When Zn4BiAs2 in P1 is calculated with PET-OMat-S (machine-learned potential), the formation energy is 0.04 eV per atom. When Co$_{3}$GaAl$_{2}$ intermetallic in I4/mmm, tetragonal (ordered, space group I4/mmm, 56% unlike pairs) is calculated with r2SCAN, the density of states within about 0.4 eV of the Fermi level is 0.500 states/eV per atom and the energy relative to the P4/mmm order is 0.851 meV/atom. We ran BEEF-vdW on AsCu$_{3}$Te$_{4}$ in I$\bar{4}$2m, tetragonal (applied [110]–[001] shear of +4.5%) and found that its calculated band gap is 0.00 eV. When Ta4Ir in I4/m is calculated with HSEsol, the calculated band gap is 0.00 eV. When Sc$_{2}$SeSi in R$\bar{3}$m, rhombohedral (uniaxial [11$\bar{2}$0] strain of +3%) is calculated with MS-PBEl, the density of states within about 0.2 eV of the Fermi level is 0.188 states/eV per atom and the mean Fermi velocity is 5.349 10⁵ m/s. When CaWMnP2 in #119 (uniaxial [100] strain of +2%) is calculated with PET-OMat-S (machine-learned potential), the volume is 17.6 Å³ per atom. We ran HSE06 on Mg2LuSbO6 in C2/m and found that its calculated band gap is 4.27 eV. We ran SOGGA on Cd$_{4}$Cu$_{2}$OS$_{5}$ in C2/m, monoclinic (constrained to the Ca$_{4}$Cu$_{2}$S$_{5}$O lattice) and found that its density of states within about 0.4 eV of the Fermi level is 0.232 states/eV per atom. We ran r2SCAN-L on NSiTi$_{2}$ in R$\bar{3}$m, rhombohedral and found that its formation energy is -1.13 eV per atom. We ran r2SCAN on Pd$_{5}$AuAgIn$_{5}$ intermetallic in Cm, monoclinic (ε$_{biax}$ = -1% in the (100) plane) and found that its volume is 20.3 Å³ per atom. When FePt6Pd in P4/mmm is calculated with MACE-MPA-0 (machine-learned potential), the lowest optical phonon at the zone centre (negative if imaginary) is 79.38 cm⁻¹. We ran PBEsol on Mg$_{2}$CuAlSe$_{4}$ (magnesium copper aluminum selenide) in I$\bar{4}$2m, tetragonal and found that its hole mass (harmonic mean over directions) is 0.600 m_e, its shear modulus (Hill average) is 19.58 GPa, its Young's modulus (Hill average) is 52.83 GPa, its elastic constant C11 is 73.06 GPa and its elastic constant C12 is 50.42 GPa. When BeLi$_{2}$F$_{4}$ (beryllium lithium fluoride) in I$\bar{4}$2m, tetragonal is calculated with r2SCAN, the hole mass (harmonic mean over directions) is 2.039 m_e. When C6F4I2 (P21/c) is measured, the volume is 17.39 Å³/atom (180 K, diffraction). We ran r2SCAN+D3(BJ) on C$_{6}$F$_{4}$I$_{2}$ in P2$_{1}$/c, monoclinic and found that its volume is 17.6 Å³ per atom. We ran PBEsol on Au$_{3}$F$_{3}$O$_{3}$Te in R3, rhombohedral (remark: without LO-TO splitting) and found that its highest zone-center phonon is 513 cm⁻¹. We ran TPSSh on ordered Mg$_{0.25}$Zn$_{0.25}$Hg$_{0.5}$Te in I$\bar{4}$2m, tetragonal and found that its calculated smallest direct gap is 1.049 eV. We ran SevenNet-l3i5 (machine-learned potential) on Li$_{2}$RuBr$_{6}$ (lithium ruthenium bromide) in R$\bar{3}$, rhombohedral (remark: doubtful: it includes the strain energy of another functional's geometry) and found that its formation energy is -0.92 eV per atom. We ran PET-OMat-S (machine-learned potential) on GeHf$_{3}$Si$_{2}$Ta$_{3}$ in P$\bar{6}$2m, hexagonal and found that its elastic constant C44 is 94.75 GPa, its Poisson's ratio (Hill average) is 0.311, its longitudinal speed of sound in a polycrystal is 4.606 km/s, its transverse speed of sound in a polycrystal is 2.412 km/s and its elastic Debye temperature is 306.9 K. When C$_{18}$H$_{12}$N$_{4}$ in P$\bar{1}$, triclinic (P = 0.5 GPa) is calculated with HSE06+D3(BJ), the calculated band gap is 2.12 eV. When GeSSe in P2 is calculated with r2SCAN, the calculated band gap is 0.31 eV. We ran PBEsol on UIr$_{3}$B$_{2}$ (uranium iridium boride) in P6/mmm, hexagonal (uniaxial [0001] strain of +1%) and found that its mean transverse strain is -0.339 %. We ran r2SCAN on ordered Sr$_{0.5}$Ca$_{0.5}$Ni$_{2}$F$_{6}$ in C2/m, monoclinic (ε$_{biax}$ = +2% in the (001) plane) and found that its volume is 13.5 Å³ per atom. When As$_{5}$BGa$_{3}$In in R3m, rhombohedral (P = 4 GPa) is calculated with PBEsol (remark: doubtful: the average over energy may be far from the value at the Fermi level itself, and can even change the other way), the density of states within about 0.2 eV of the Fermi level is 0.036 states/eV per atom. We ran LDA on CoB (cobalt monoboride) in Pnma, orthorhombic (applied [100]–[010] shear of +4.5%) (remark: doubtful: the average over energy may be far from the value at the Fermi level itself, and can even change the other way) and found that its density of states within about 0.2 eV of the Fermi level is 0.200 states/eV per atom.